DFT results

Q: What does DFT-PBEsol give for monoclinic Li$_{7}$Pr$_{2}$C (space group P2/m)?
A: The PBEsol band gap excluding f states (at the Hubbard-I valence) is 0.0 eV.

Task: estimate the DFT-r2SCAN result for Sc3GaC (space group Pm-3m).
Answer: formation energy -0.79 eV per atom

Task: estimate the DFT-PBE result for KSnAs (space group P63mc).
Answer: formation energy -0.39 eV per atom

Task: estimate the r2SCAN+U result for tetragonal MoO(PO$_{4}$) (space group P4/n).
Answer: calculated density 4.18 g/cc and ΔE vs. competing phases -22 meV/atom
Measurements on MoO(PO4) (P4/n) find a density of 4.06 g/cm³ (single crystal, directly measured density).

Q: What does r2SCAN+rVV10 give for tetragonal Na$_{2}$BeP$_{2}$ (space group P$\bar{4}$2$_{1}$m)?
A: The calculated density is 2.30 g/cc, the ΔE vs. competing phases is 126 meV/atom and the cohesive energy (E$_{coh}$) is 3.08 eV per atom.

Q: What does DFT-r2SCAN give for tetragonal PrFeRu$_{3}$Si$_{4}$ (space group I4/mmm)?
A: The volume per atom is 14.7 Å3/atom.

Q: What does DFT-r2SCAN give for tetragonal La$_{3}$MnN$_{4}$H (space group I4/mcm)?
A: The maximum atomic magnetic moment μ$_{max}$ is 2.02 μ_B, the magnetisation μ$_{0M}$ is 0.00 T and the energy of the lowest non-ferromagnetic order relative to the ferromagnetic state is -112 meV per magnetic atom.

Task: estimate the DFT-HSE06 result for Ba2LaBiO6 (space group R-3).
Answer: formation energy -2.40 eV per atom

Task: estimate the r2SCAN+U result for tetragonal FeNbO$_{4}$ (space group P$\bar{4}$2$_{1}$m).
Answer: calculated minimum direct band gap 2.50 eV
As measured, FeNbO4 (alloy, Pbcn) has a band gap of 2.08 eV (photoelectrochemical spectral response).

Task: estimate the DFT-PBE result for Ba3ScS4Br (space group I4/mcm).
Answer: formation energy -2.07 eV per atom

Task: estimate the r2SCAN+U result for CoMnF5 (space group C2/c).
Answer: maximum atomic magnetic moment μ$_{max}$ 4.09 μ_B, magnetisation μ$_{0M}$ 0.13 T and energy of the lowest non-ferromagnetic order relative to the ferromagnetic state -140 meV per magnetic atom

Task: estimate the DFT-r2SCAN result for orthorhombic KCaBi (space group Pnma).
Answer: total magnetic moment per atom 0.00 μB per atom